Ag2BC2 (space group I4/mmm) was studied in SevenNet-l3i5 (machine-learned potential) (remark: without LO-TO splitting), where its highest Γ-point phonon frequency equals 1278 cm-1.
NbMo (space group Cmmm) (-1.5% biaxial strain in the (100) plane) was studied in PBEsol (remark: without LO-TO splitting), where its highest Γ-point phonon frequency equals 267 cm-1.
Within r2SCAN+D3(BJ), CdI2-type MgI2 (+1.6% biaxial strain in the (0001) plane) (remark: without LO-TO splitting) is found to have a highest Γ-point phonon frequency of 254 cm-1.
CuBiPCl (space group Pmn21) was studied in PBEsol (remark: without LO-TO splitting), where its highest Γ-point phonon frequency equals 363 cm-1.
Within MACE-MPA-0 (machine-learned potential), PdRuGe (space group P6_3/mmc) (remark: without LO-TO splitting) is found to have a highest Γ-point phonon frequency of 248 cm-1.
Within r2SCAN, cubic antiperovskite Ba3NAs (+0.5% uniaxial strain along [111]) (remark: without LO-TO splitting) is found to have a highest Γ-point phonon frequency of 118 cm-1.
A sheet of MnF2 was studied in PBE (remark: without LO-TO splitting), where its highest Γ-point phonon frequency equals 364 cm-1.
Within PBEsol, ordered HgS0.5Se0.5 (space group P3m1) (remark: without LO-TO splitting) is found to have a highest Γ-point phonon frequency of 243 cm-1.
NbP (space group I4_1md) (at 2.5 GPa) was studied in optB88-vdW (remark: without LO-TO splitting), where its highest Γ-point phonon frequency equals 390 cm-1. As measured, NbP (I41md) at ambient pressure has a highest zone-centre phonon of 391 cm⁻¹ (single crystal, Raman at room temperature).
Pt3Cu (space group Pmmm) (at 7.5 GPa) was studied in PBE (remark: without LO-TO splitting), where its highest Γ-point phonon frequency equals 208 cm-1.
Within PET-OMat-S (machine-learned potential), thiospinel ZnCr2S4 (-1.5% uniaxial strain along [001]) (remark: without LO-TO splitting) is found to have a highest Γ-point phonon frequency of 371 cm-1.
Within PBEsol, ThPd2Si2 (space group I4/mmm) (+2.4% biaxial strain in the (001) plane, other dimensions held) (remark: without LO-TO splitting) is found to have a highest Γ-point phonon frequency of 384 cm-1.
Hf5TaC4 (space group P3m1) was studied in PET-OMat-S (machine-learned potential) (remark: without LO-TO splitting), where its highest Γ-point phonon frequency equals 615 cm-1.
GeSi7 (space group Amm2) was studied in GFN1-xTB (tight binding) (remark: without LO-TO splitting), where its highest Γ-point phonon frequency equals 442 cm-1.
Within PBE, ordered Sc0.25Al0.25Ga0.5N (space group R3m) (+1.6% biaxial strain in the (0001) plane, other dimensions held) (remark: without LO-TO splitting) is found to have a highest Γ-point phonon frequency of 663 cm-1.
Within EAM (force field), Pt2Al (space group P6_3/mmc) (remark: doubtful: it relaxed to a cell whose proportions differ from the given one's by over 8%; without LO-TO splitting) is found to have a highest Γ-point phonon frequency of 258 cm-1.